| Crystal | Symmetry | Case | Functional | Remark | Ionization potential (IP) [eV] | expt. |
|---|---|---|---|---|---|---|
| ordered HfSe$_{1.5}$S$_{0.5}$ | Cm, #8 | isolated sheet, 2 layers thick | GGA-PBEsol | - | 5.58 | - |
| BiSbTe3 | P2/m | sheet, 1 layer | LDA | - | 5.17 | - |
| M'-yttrium orthotantalate(010) slab | P2/c, #13 | d$_{slab}$ = 16.3 Å | LDA | - | 7.92 | - |
| GaAl$_3$PSb$_3$(010) slab | Cm, #8 | d$_{slab}$ = 10.6 Å | HSE | - | 5.31 | - |
| Sb2SeTe2 | R3m | sheet, 2 layers | LDA | doubtful | 4.73 | - |
| rhombohedral germanium monoselenide | - | isolated sheet, 2 layers thick | GGA-PBE | doubtful | 4.45 | GeSe (orthorhombic (GeS-type, Pnma)): ionisation energy = 5.47 eV (photoemission) |
| gamma-cuprous iodide(110) slab | F$\bar{4}$3m, #216 | d$_{slab}$ = 10.5 Å | optB88-vdW | - | 4.89 | CuI (F-43m): ionisation energy = 6 eV (photoemission threshold) |
| 6R-lead diiodide | R$\bar{3}$m, #166 | isolated sheet, 3 layers thick | PBE+D3(BJ) | - | 6.17 | - |
| AuSbTe$_2$(11$\bar{2}$0) slab | R3m, #160 | d$_{slab}$ = 4.1 Å | GGA-PBE | - | 3.98 | - |
| zinc-blende GaP | F-43m | (110) surface, 15.4 Å film | r²SCAN | - | 5.58 | ionisation energy = 6.01 eV ((110) face) |
| MgZnO2 | P4/mmm | (110) surface, 4.2 Å film | HSE06@PBE | - | 5.92 | - |
| ZrTiO4 | P21212 | (010) surface, 7.7 Å film | GGA-PBEsol | - | 6.30 | - |